Within hybrid DFT (HSE06), AsCa₂NSr (P4/mmm) is found to have a formation energy from the elements of -1.07 eV atom⁻¹.

Within DFT (LDA), Al₃As₃InSb (P3m1) is found to have an average volume per atom of 25.0 Å³ per atom.

Within EAM (force field), PtAu5 (Cmmm) (-2.4% biaxial strain in the (100) plane) is found to have an average volume per atom of 17.4 Å³ per atom.

CoFe₃Sn₈ (P422) was studied in DFT-PBEsol (remark: not the ground state; doubtful: the cell isn't fully relaxed), where its magnetic moment equals 0.29 μB/atom.

Within DFT (r2SCAN), GaN₄Sc₂Y (Pmmm) is found to have a reciprocal of the direction-averaged inverse hole effective mass of 0.410 m₀.

CLa₂P₃ (Imm2) was studied in optB88-vdW, where its density of electronic states g(E) within roughly 0.2 eV on either side of the Fermi level equals 0.306 states/eV per atom.

Within HSE12s+SOC, BaCuSi (P6₃/mmc) is found to have a density of electronic states g(E) within roughly 0.2 eV on either side of the Fermi level of 0.562 states/eV per atom.

Within HISS, Mg₂Pd₂Y (I4/mmm) is found to have a softest optical mode frequency at q = 0 (negative if unstable) of 91.14 cm^-1.

Within HISS, cubic perovskite BaNbO₃ is found to have a density of electronic states g(E) within roughly 0.4 eV on either side of the Fermi level of 0.218 states/eV per atom.

Cu3Sc3SeS5 (P31m) was studied in hybrid DFT (HSE06), where its theoretical E_g (direct) equals 1.202 eV.

Within PET-OMat-S (machine-learned potential), ordered AlP₀.₈As₀.₂ (R3m) is found to have a softest optical mode frequency at q = 0 (negative if unstable) of 61.52 cm^-1, a Tr(κ_L)/3 at 300 K of 46.85 W m⁻¹ K⁻¹, an in-plane (⊥ c) lattice thermal conductivity at 300 K of 56.83 W m⁻¹ K⁻¹, a lattice thermal conductivity κ_L along c at 300 K of 26.90 W m⁻¹ K⁻¹ and an isotopically pure lattice thermal conductivity κ_pure at 300 K, averaged over x, y and z of 46.85 W m⁻¹ K⁻¹.

Experimentally, unstrained InAs (F-43m) has a volume of 27.79 Å³/atom (diffraction). Within DFT (r2SCAN), NaCl-type indium arsenide ([110] axis strained uniaxially by -1.5%) is found to have an average volume per atom of 22.8 Å³ per atom.